How well do first-principles methods describe Ba2B10O17 (P-1)?

Volume: expt.: 10.64 Å³/atom (296 K, diffraction) | calculated: rev-vdW-DF2 10.7 Å³/atom; revPBE+D3 11.01 Å³/atom; rVV10 10.82 Å³/atom; optB88-vdW 10.71 Å³/atom; optB86b-vdW 10.64 Å³/atom; LDA 10.3 Å³/atom; r2SCAN+D3 10.57 Å³/atom; HSE06+D3 10.55 Å³/atom; r2SCANh 10.73 Å³/atom; r2SCAN 10.79 Å³/atom; r2SCAN+rVV10 10.48 Å³/atom; SCAN 10.63 Å³/atom; LAK 10.82 Å³/atom; vdW-DF3-opt2 10.61 Å³/atom